Simulation summary

| Compound | Space group | System | expt. | Method | Remark | Result |
|---|---|---|---|---|---|---|
| Ca2OsGaO6 | Fm-3m | - | - | HSEsol | not the ground state | net moment 0.30 μB per atom |
| bismuth sulfide | - | atomically thin sheet, in-plane εxx = εyy = +1% | - | HSE | - | ionization potential 6.44 eV |
| rock-salt AgCl | Fm-3m | +1.5% biaxial strain in the (110) plane | - | PBE+D3(BJ) | - | energy relative to the unstrained cell 1.101 meV/atom; mean in-plane stress, positive in tension 0.554 GPa |
| MoSiC2 | P3m1 | - | - | DFT-LDA | - | volume 11.2 Å³ per atom |
| Co3 Mn1 | Pm-3m | - | - | MEAM (force field) | without LO-TO splitting | top optical phonon 241 cm⁻¹ |
| C1 Si11 | Pm | - | - | GGA-PBEsol | - | density of states within about 0.4 eV of the Fermi level 0.072 states/eV per atom |
| ordered Hf0.25Ti0.75O2 | Pmmm | - | - | MACE-MPA-0 (machine-learned potential) | - | volume 11.2 Å³ per atom |
| Co1 Fe1 O4 | - | atomically thin sheet, in-plane εxx = εyy = +2% | - | GGA-PBE | - | net moment 0.50 μB per atom |
| manganese disulfide | Pnnm | +4.5% biaxial strain in (001), no Poisson relaxation | - | GGA-PBE | doubtful | density of states within about 0.2 eV of the Fermi level 0.328 states/eV per atom |
| Co1 Ni11 O16 | P-4m2 | - | - | PBE+U | - | energy of formation -1.07 eV per atom |
| ordered Mg0.5Zn0.5O | R3m | (0001) plane strained biaxially by +1.5% | - | GGA-PBE | - | lowest optical phonon at the zone centre (negative if imaginary) 123.4 cm⁻¹; mean electronic relative permittivity 3.884 |
| Ta2 W3 | Fmmm | (010) plane strained biaxially by +2.4% | - | GGA-PBEsol | - | lattice constant a 3.265 Å; lattice constant b 4.439 Å; lattice constant c 23.06 Å; density 18.16 g/cm³; mean distance to the nearest neighbour 2.755 Å; shortest distance from Ta to its first shell of neighbours 2.755 Å |
| Cs2GeF6 | Fm-3m | - | - | GGA-PBE | - | calculated smallest direct gap 6.002 eV |
| Ru3RhAl4 | Im-3m | - | - | GGA-PBE | - | bulk modulus 203 GPa |
| wurtzite beryllium telluride | P63mc | (0001) plane strained biaxially by -3.6% | - | GGA-PBE | - | strain normal to the (0001) plane 1.201 % |
| Al3As2Sb | P2/m | - | - | GGA-PBEsol | - | volume 19.8 Å³ per atom |
| Pb1 S5 Zn4 | I-4m2 | - | - | GGA-PBEsol | doubtful: it includes the strain energy of another functional's geometry | energy of formation -0.66 eV per atom |
| NbMoCo6 | P-6m2 | at 2.5 GPa | - | DFT-LDA | - | density of states within about 0.2 eV of the Fermi level 0.956 states/eV per atom |
| TiSiN2O | Cc | +2.4% biaxial strain in the (001) plane, other dimensions held | - | DFT-LDA | - | calculated band gap 2.30 eV |
| Mg1 O4 Sn1 Zn2 | C2/m | - | - | SevenNet-l3i5 (machine-learned potential) | - | shear modulus (Hill average) 29.29 GPa; Young's modulus (Hill average) 79.59 GPa |
| S7 Se1 Ti1 W3 | P3m1 | - | - | PBE+D3(BJ) | - | volume 17.8 Å³ per atom |
| Bi1 Ge1 S4 Sb1 | R3m | (0001) plane strained biaxially by +1% | - | rev-vdW-DF2 | doubtful: the gap is so narrow that the bands may be inverted | hole mass (harmonic mean over directions) 0.633 m_e |
| BeCo2O3 | Imm2 | -1% biaxial strain in the (001) plane | - | AM05 | - | largest spin moment on one atom 2.137 μB |
| Co3BAsO7 | Cm | - | - | PBE+U | - | volume 11.8 Å³ per atom |
| Co2 Ni3 Si10 | R-3m | (0001) plane strained biaxially by +1.6% | - | GFN1-xTB (tight binding) | - | energy relative to the unstrained cell 4.051 meV/atom; mean in-plane stress, positive in tension 2.679 GPa |
| CdZn4S4Se | R3m | - | - | PET-MAD-S 1.6 (machine-learned potential) | - | volume 21.3 Å³ per atom |
| thortveitite-type manganese pyrophosphate | - | - | - | GGA-PBE | - | largest spin moment on one atom 4.432 μB |
| GeNbCSn | Pmm2 | - | - | optB88-vdW | - | volume 20.6 Å³ per atom |
| scandium aluminate | I4/mcm | - | ScAlO3 (Pnma): volume 9.30 Å³/atom (diffraction) | PET-OMAD-S (machine-learned potential) | - | volume 9.3 Å³ per atom |
| ordered In0.5Ga0.5O | R3m | - | - | PBE+D3(BJ) | - | calculated band gap 0.19 eV |
| C6 Nb1 Ta4 Ti1 | P3m1 | ε_[0001] = +1.6%, uniaxial | - | GGA-PBEsol | - | density of states within about 0.4 eV of the Fermi level 0.317 states/eV per atom; energy relative to the unstrained cell 4.011 meV/atom; uniaxial stress, positive in tension 7.300 GPa |
| Ge1 Nb1 Si1 Ti1 | Pmmm | pressure: 10 GPa | - | GGA-PBE | - | lattice constant a 3.574 Å; lattice constant b 3.758 Å; lattice constant c 4.462 Å; density 6.691 g/cm³; mean distance to the nearest neighbour 2.593 Å; shortest distance from Ti to its first shell of neighbours 2.593 Å |